{"formula": "Ga3P2Sb", "sg": "#119", "case": "at 1.5 GPa", "lab value": "Ga3P2Sb (alloy, F-43m): highest zone-centre phonon = 335 cm⁻¹ (film, Raman scattering)", "xc": "r2SCAN", "remark": "without LO-TO splitting", "highest optical phonon frequency at Γ [cm⁻¹]": 360}
{"formula": "Li2SrS2", "sg": "#164", "xc": "PBEsol", "remark": "without LO-TO splitting", "highest optical phonon frequency at Γ [cm⁻¹]": 391}
{"formula": "ScGaAlN3", "sg": "#107", "xc": "PET-MAD-S 1.6+D3(BJ) (machine-learned potential)", "remark": "without LO-TO splitting", "highest optical phonon frequency at Γ [cm⁻¹]": 753}
{"formula": "NaRb2TlF6", "sg": "R-3", "case": "-2.25% biaxial strain in the (0001) plane", "xc": "r2SCAN", "remark": "without LO-TO splitting", "highest optical phonon frequency at Γ [cm⁻¹]": 502}
{"formula": "Ti2NbAu", "sg": "#225", "xc": "PBEsol", "remark": "without LO-TO splitting", "highest optical phonon frequency at Γ [cm⁻¹]": 240}
{"formula": "Ni7Cu", "sg": "#225", "xc": "PET-OMat-S (machine-learned potential)", "remark": "without LO-TO splitting", "highest optical phonon frequency at Γ [cm⁻¹]": 304}
{"formula": "CdSnZn2Te4", "sg": "#82", "case": "-0.75% uniaxial strain along [001]", "xc": "PBEsol", "remark": "without LO-TO splitting", "highest optical phonon frequency at Γ [cm⁻¹]": 178}
{"formula": "ZrSe2Br2", "sg": "#12", "xc": "HSE06+D3", "remark": "without LO-TO splitting", "highest optical phonon frequency at Γ [cm⁻¹]": 334}
{"formula": "Rb4GaBr5", "sg": "I4", "case": "on the lattice of K4GaBr5", "xc": "r2SCAN", "remark": "without LO-TO splitting", "highest optical phonon frequency at Γ [cm⁻¹]": 136}
{"formula": "Ga3Al2Bi3Sb2", "sg": "#5", "case": "+1.6% biaxial strain in the (001) plane", "xc": "r2SCAN", "remark": "without LO-TO splitting", "highest optical phonon frequency at Γ [cm⁻¹]": 289}
{"formula": "BeZn4Se4Te", "sg": "Cm", "xc": "PBEsol", "remark": "without LO-TO splitting", "highest optical phonon frequency at Γ [cm⁻¹]": 472}
{"formula": "orthorhombic nickel germanide", "sg": "#62", "xc": "PBEsol", "remark": "without LO-TO splitting", "highest optical phonon frequency at Γ [cm⁻¹]": 279}
{"formula": "cesium hydrogen difluoride", "sg": "#166", "xc": "SevenNet-l3i5 (machine-learned potential)", "remark": "without LO-TO splitting", "highest optical phonon frequency at Γ [cm⁻¹]": 1220}
{"formula": "YScIn2N4", "sg": "#12", "xc": "PET-OMat-S+D3(BJ) (machine-learned potential)", "remark": "without LO-TO splitting", "highest optical phonon frequency at Γ [cm⁻¹]": 570}
{"formula": "Ni2In3", "sg": "#164", "case": "-1% biaxial strain in the (11-20) plane", "xc": "PET-OMAD-S (machine-learned potential)", "remark": "without LO-TO splitting", "highest optical phonon frequency at Γ [cm⁻¹]": 229}
{"formula": "Na2CuAsS4", "sg": "I-42m", "case": "on the lattice of Na2CuSbS4", "xc": "HSEsol", "remark": "without LO-TO splitting", "highest optical phonon frequency at Γ [cm⁻¹]": 394}
{"formula": "NiCu2", "sg": "#139", "case": "-1.6% uniaxial strain along [110]", "xc": "PET-OMAD-S (machine-learned potential)", "remark": "without LO-TO splitting", "highest optical phonon frequency at Γ [cm⁻¹]": 255}
{"formula": "HfAuGa", "sg": "F-43m", "xc": "HSE06", "remark": "without LO-TO splitting", "highest optical phonon frequency at Γ [cm⁻¹]": 178}
{"formula": "AgPt", "sg": "#129", "xc": "PBEsol", "remark": "without LO-TO splitting", "highest optical phonon frequency at Γ [cm⁻¹]": 189}
{"formula": "Ta2CrCu", "sg": "#225", "xc": "GAM", "remark": "without LO-TO splitting", "highest optical phonon frequency at Γ [cm⁻¹]": 255}
{"formula": "ScRhNi2", "sg": "#123", "xc": "PBEsol", "remark": "without LO-TO splitting", "highest optical phonon frequency at Γ [cm⁻¹]": 275}
{"formula": "chalcopyrite CuGaSe2", "sg": "I-42d", "lab value": "highest zone-centre phonon = 257 cm⁻¹ (polarised infrared reflectivity)", "xc": "r2SCAN", "remark": "without LO-TO splitting", "highest optical phonon frequency at Γ [cm⁻¹]": 245}
{"formula": "SrGeSSe", "sg": "#123", "xc": "PET-MAD-S 1.6 (machine-learned potential)", "remark": "without LO-TO splitting", "highest optical phonon frequency at Γ [cm⁻¹]": 272}
{"formula": "ordered Cd0.2Hg0.2Zn0.6Se", "sg": "#160", "xc": "r2SCAN", "remark": "without LO-TO splitting", "highest optical phonon frequency at Γ [cm⁻¹]": 234}
{"formula": "RbScO2", "sg": "#129", "xc": "PBEsol", "remark": "without LO-TO splitting", "highest optical phonon frequency at Γ [cm⁻¹]": 763}
{"formula": "NaIrSe2", "sg": "#164", "xc": "PBEsol", "remark": "without LO-TO splitting", "highest optical phonon frequency at Γ [cm⁻¹]": 226}
{"formula": "hcp cadmium metal", "case": "-1.5% uniaxial strain along [11-20]", "xc": "optPBE-vdW", "remark": "without LO-TO splitting", "highest optical phonon frequency at Γ [cm⁻¹]": 102}
{"formula": "KLi2Sb", "sg": "#38", "xc": "PBEsol", "remark": "without LO-TO splitting", "highest optical phonon frequency at Γ [cm⁻¹]": 432}
{"formula": "ordered BaS0.8Se0.2", "sg": "#12", "xc": "PET-OMat-S (machine-learned potential)", "remark": "without LO-TO splitting", "highest optical phonon frequency at Γ [cm⁻¹]": 207}
{"formula": "half-Heusler NaMgP", "sg": "F-43m", "xc": "PBEsol", "remark": "without LO-TO splitting", "highest optical phonon frequency at Γ [cm⁻¹]": 267}
{"formula": "Zr4PdZn", "sg": "#65", "xc": "HSE06", "remark": "without LO-TO splitting", "highest optical phonon frequency at Γ [cm⁻¹]": 220}
{"formula": "cristobalite-type PNO", "sg": "#24", "case": "-0.8% uniaxial strain along [100]", "xc": "PBEsol", "remark": "without LO-TO splitting", "highest optical phonon frequency at Γ [cm⁻¹]": 1249}